## Fr2TiH6 (P-3m1)
HSE results
volume: 20.4 Å³ per atom

## monoclinic ZrSe3 (P2_1/m, monoclinic)
HSE06+D3 results
volume: 24.2 Å³ per atom
measured: volume 23.89 Å³/atom (diffraction)

## Ba2NiSi3 (P-62m)
r²SCAN results
volume: 24.4 Å³ per atom

## Ta2Nb2CN3 (Cm), -1% uniaxial strain along [100]
SevenNet-l3i5 (machine-learned potential) results
volume: 10.9 Å³ per atom

## tetragonal PbB2Se4 (I422, tetragonal)
AM05 results
volume: 21.8 Å³ per atom

## orthorhombic AlIn2N2P (Imm2, orthorhombic)
GGA-PBEsol results
volume: 16.5 Å³ per atom

## tetragonal ordered ZnSe0.8Te0.2 (I4/mmm, tetragonal)
r²SCAN results
volume: 19.8 Å³ per atom

## tetragonal Mn3Pt (P-4m2, tetragonal)
MACE-MPA-0 (machine-learned potential) results
remark: doubtful
volume: 13.5 Å³ per atom
measured: Mn3Pt (Pm-3m): volume 14.08 Å³/atom (diffraction)